First-principles data

Formula  Space group  Case  Functional  Calculated bandgap energy [eV]  experiment
tetragonal CuEuOSe (1 0 0) surface  P4/nmm, No. 129  thickness t = 5.9 Å  PBEsol  0.0  -
monoclinic Co3Ge3PdSi (0 1 0) surface  Cm, No. 8  thickness t = 8.9 Å  HSE12s  0.0  -
monoclinic AlGa5Ti9  Cm, No. 8  -  N12  0.0  -
Al2O3  C2/c  (110) surface, 9.3 Å film  LAK  4.4  bulk Al2O3 (phase not stated): band gap 8.7 eV
monoclinic Hf2Te3 (1 0 0) surface  P21/m, No. 11  thickness t = 13.9 Å  PBEsol  0.0  -
tetragonal GeTiV (0 0 1) surface  I4/mmm, No. 139  thickness t = 13.8 Å  HSE06  0.0  -
orthorhombic Co2MgSc  Cmcm, No. 63  -  optB88-vdW  0.0  -
hexagonal BiSeBr (bismuth selenide bromide)  P63mc, No. 186  free-standing 2D crystal, 2-layer  HSE06+D3  1.9  bulk BiSeBr (Pnma): optical gap 1.54 eV (light polarised E perpendicular to c)
monoclinic GeHgSe (0 1 0) surface  P21/m, No. 11  thickness t = 7.9 Å  r2SCAN  0.5  -
B-ditantalum pentoxide (0 0 1) surface  -  thickness t = 8.1 Å  HSEsol  4.4  bulk Ta2O5 (Amm2): band gap 4.0 eV (powder, diffuse reflectance)
trigonal Pt2Se6Sn  P-31m, No. 162  -  HSE06+D3(BJ)  1.1  -
MoPt4W  -  (110)-oriented slab, approximately 8 Å thick, with Fe on the outermost Mo sites  HSE06  0.0  -
tetragonal Ag2GeMgS4 (1 0 0) surface  I-4, No. 82  thickness t = 11.3 Å  LDA  1.2  -
tetragonal GaIr2Zn (1 1 0) surface  P4/mmm, No. 123  thickness t = 12.7 Å  HSE06  0.0  -
Pd4Cu3Ga2  P-3m1  (10-10) surface, 14.5 Å film  HISS  0.0  -
monoclinic Se4SnZr  P21/m, No. 11  -  LDA  0.5  -
tetragonal Ni4Pd3Pt  I4/mmm, No. 139  -  HSE06  0.0  -
monoclinic Hf2NbSi4Ta3W2  Pm, No. 6  -  r2SCAN  0.0  -
BaHOCl  Pnma  (010) surface, 7.1 Å film  vdW-DF-cx  5.0  -
LiBiF4  I41/a  (101) surface, 14.3 Å film  HSE06  6.3  -
tetragonal Ru4Sn6Y (0 0 1) surface  I-42m, No. 121  thickness t = 4.9 Å  HSE06  0.0  -
monoclinic HfTe3Ti  P21/m, No. 11  -  PBEsol  0.0  -
orthorhombic Pb3SeTe2 (0 0 1) surface  Immm, No. 71  thickness t = 13.4 Å  HSE06  1.0  -
tetragonal Ca2Cl2FH  P-4m2, No. 115  -  HSE06+D3(BJ)  5.6  -